Computed values

Q: What does AK13 give for Be2ZnHgS4 (P-42m) (+1% biaxial strain in the (001) plane)?
A: The calculated direct band gap is 2.783 eV.

Task: estimate the DFT-PBEsol result for Li2CdSiSe2STe (Cm) (+2.4% biaxial strain in the (001) plane, other dimensions held) (remark: without LO-TO splitting).
Answer: highest Γ-point phonon frequency 471 cm⁻¹

Q: What does DFT-r2SCAN give for tetragonal HfZr2GeO8 (#121)?
A: The total (electronic + ionic) dielectric constant is 22.1.

Task: estimate the DFT-r2SCAN result for ZnRhF6 (R-3) (+1.6% biaxial strain in the (0001) plane).
Answer: lowest zone-center optical phonon frequency (negative if imaginary) 131.2 cm⁻¹

Task: estimate the QSGW result for rhombohedral BaSbO3 (#148) (on the lattice of BaBiO3).
Answer: calculated direct band gap 3.567 eV
In the lab, unstrained BaSbO3 (breathing-distorted cubic perovskite, Fm-3m) shows a smallest direct gap of 2.54 eV (powder, 300 K, diffuse reflectance spectroscopy).

Task: estimate the MS-B86bl result for tetragonal MgZr3 (#139).
Answer: mean atomic volume 22.5 A^3/atom

Q: What does GFN1-xTB (tight binding) give for Ga6P2As3Sb (P-4m2)?
A: The mean atomic volume is 24.2 A^3/atom.

Q: What does DFT-r2SCAN give for CuGa3As2Se2 (P-4m2)?
A: The ΔH_f is -0.51 eV/atom.

Q: What does mBEEF give for orthorhombic CsTlInNbTe4 (#23) (remark: doubtful)?
A: The m_h* (harmonic average over directions) is 0.791 m₀.

Task: estimate the MS1 result for TaTiMo3 (I4mm).
Answer: D(E) averaged from about 0.2 eV below to about 0.2 eV above E_F 0.855 states/eV per atom

Q: What does HSE06+D3(BJ) give for trigonal TiSnS2Te2 (#156)?
A: The bulk modulus is 42 GPa.

Task: estimate the DFT-r2SCAN result for tetragonal CaLa2Ga3 (#123).
Answer: mass per unit volume 5.612 g/cm^3, mean NN distance 3.208 Å, unit cell dimension a 3.698 Å, length of lattice vector c 11.40 Å and average Ga-site bond length (8 nearest neighbors) 3.234 Å

Q: What does SevenNet-l3i5 (machine-learned potential) give for cubic BeZnB (#216)?
A: The lowest zone-center optical phonon frequency (negative if imaginary) is 331.4 cm⁻¹.

Task: estimate the PBEsol+SOC result for tetragonal NiPt2Co (#123).
Answer: calculated VBM–CBM gap 0.00 eV

Q: What does DFT-HSE06 give for monoclinic BaPtSb2 (#10) (remark: without LO-TO splitting)?
A: The highest Γ-point phonon frequency is 184 cm⁻¹.

Q: What does DFT-PBEsol give for YNi2Zn3 (P6/mmm) (remark: without LO-TO splitting)?
A: The highest Γ-point phonon frequency is 289 cm⁻¹.

Task: estimate the GW (G₀W₀@HSE06) result for Li4TeS3 (P1).
Answer: calculated VBM–CBM gap 3.19 eV

Q: What does DFT-r2SCAN give for monoclinic NiCo5 (#10)?
A: The magnetization M is 1.64 μB/atom.

Task: estimate the DFT (LDA) result for tetragonal NaAgZnSnS4 (#82).
Answer: m_e* 0.18 m₀

Q: What does HISS give for tetragonal TiRuAl6 (#123)?
A: The mean atomic volume is 14.7 A^3/atom.

Q: What does DFT-HSE06 give for Cu2CdSnSe4 (I-42m) (on the lattice of Cu2ZnSnSe4)?
A: The calculated VBM–CBM gap is 0.77 eV.
Experiment gives unstrained Cu2CdSnSe4 (tetragonal, I-42m) a band gap of 0.89 eV.

Task: estimate the PET-OMat-S (machine-learned potential) result for hexagonal ReCoGe (#194).
Answer: mean atomic volume 13.2 A^3/atom

Q: What does DFT-HSE06 give for tetragonal Ta2NbRu (#123) (-1.5% biaxial strain in the (100) plane)?
A: The lowest zone-center optical phonon frequency (negative if imaginary) is 127.8 cm⁻¹.

Task: estimate the DFT-r2SCAN result for Cd3HgSb4As4 (R3m).
Answer: ΔH_f 0.10 eV/atom